| crystal | space group | system | theory | remark | result | experiment |
|---|---|---|---|---|---|---|
| CuSnO2 | P4mm | 2D slab, 1 layer | PBE+D3(BJ) | - | cleavage energy E_cl 0.36 J/m2 | - |
| pilsenite (Bi4Te3) | - | (11-20) surface, 4.4 Å film | DFT (PBE) | - | surface energy per unit area 0.25 J/m2 | - |
| In2TeS | Pmn2_1 | (100) surface, 8.4 Å film | RPBE | - | calculated direct band gap 1.042 eV | - |
| RbTi2CP | P4mm | - | r2SCAN meta-GGA | doubtful | C11 135.8 GPa; C12 65.07 GPa; C13 15.22 GPa; C33 60.23 GPa; C44 0.22 GPa | - |
| half-Heusler lithium zinc arsenide | - | - | RPBE | - | cell volume per atom 18.4 Å3/atom | - |
| Ge3Si5 | Amm2 | - | DFT (PBEsol) | - | formation energy from the elements 0.01 eV per atom | - |
| LiOsO3 | R-3c | (11-20) surface, 5.1 Å film | r²SCAN+rVV10 | - | calculated E_gap 0.00 eV | - |
| CdTiCl6 | C2 | - | PET-MAD-S 1.6+D3(BJ) (machine-learned potential) | - | isotropic shear modulus μ (Hill approximation) 7.91 GPa; Young's modulus (Voigt–Reuss–Hill average) 20.24 GPa; VRH Poisson's ratio 0.279 | - |
| Ga4Al4P5As3 | Cm | silicon dopant on a phosphorus site (site 2 of 5), 1 in 10 | DFT (PBEsol) | - | calculated maximum gap around the Fermi energy 0.974 eV; calculated HOMO-LUMO energy gap ΔE_HL 0.000 eV | - |
| Ag2In | R3m | (11-20) surface, 4.5 Å film | r2SCAN meta-GGA | - | electron work function 4.47 eV | - |
| ZrTiO4 | C2/m | (100) surface, 15.6 Å film | DFT (PBE) | - | surface energy per unit area 0.78 J/m2 | - |
| Pb2HfTiO6 | P4mm | - | r2SCAN meta-GGA | doubtful: it includes the strain energy of another functional's geometry | formation energy from the elements -2.72 eV per atom | - |
| In3GaAs2P2 | Amm2 | - | DFT (PBEsol) | - | isotropic shear modulus μ (Hill approximation) 31.63 GPa; Young's modulus (Voigt–Reuss–Hill average) 81.32 GPa; mixing energy relative to In3GaP4 and In3GaAs4 in the Amm2 structure 5.919 meV per atom; VRH Poisson's ratio 0.285; estimated Vickers hardness (empirical correlation) 4.776 GPa; longitudinal sound velocity v_l (polycrystalline) 4.534 km/s | - |
| zinc-blende ZnS | - | (110) surface, 11.4 Å film | DFT (PBEsol) | - | VBM depth below vacuum 6.03 eV | ionisation energy 7.5 eV ((110) face, photoemission) |
| HfVSe4 | P2/m | - | r²SCAN+rVV10 | - | electronic density of states near the Fermi level (within about 0.2 eV) 0.352 states/eV per atom; spin polarization near E_F 63.66 %; largest local spin magnetic moment μ_spin 1.476 μ_B | - |
| BeCd2SSe2 | Imm2 | (010) surface, 18.4 Å film | DFT (PBE) | - | calculated E_gap 1.24 eV | - |
| TiW5 | Cmmm | - | DFT (PBEsol) | doubtful: it includes the strain energy of another functional's geometry | formation energy from the elements -0.05 eV per atom | - |
| NbP (niobium phosphide) | I4_1md | (110) surface, 7.0 Å film | DFT (PBEsol) | - | electron work function 3.99 eV | - |
| Cd6S5Se | Cm | arsenic dopant on a sulfur site (site 5 of 5), 10% As | DFT (PBEsol) | - | calculated maximum gap around the Fermi energy 0.619 eV; calculated HOMO-LUMO energy gap ΔE_HL 0.000 eV | - |
| TaSSe | P63mc | sheet, 2 layers | vdW-DF-C09 | - | electronic density of states near the Fermi level (within about 0.2 eV) 0.795 states/eV per atom | - |
| Ge2SiC | P3m1 | (11-20) surface, 3.5 Å film | DFT (PBEsol) | - | surface energy per unit area 0.49 J/m2 | - |
| 4H-zinc selenide | - | (10-10) surface, 3.4 Å film | r2SCAN meta-GGA | - | EA 3.35 eV | ZnSe (F-43m): electron affinity 3.9 eV |
| Ga4Al4P3As5 | Pm | neutral Ga vacancy (site 4 of 4), 32-atom cell, from the pure elements | MACE-MPA-0 (machine-learned potential) | - | formation energy 3.44 eV | - |
| Si2CGe | P63mc | P substituting for C, 1 in 8 | DFT (PBE) | - | electronic density of states near the Fermi level (within about 0.4 eV) 0.190 states/eV per atom | - |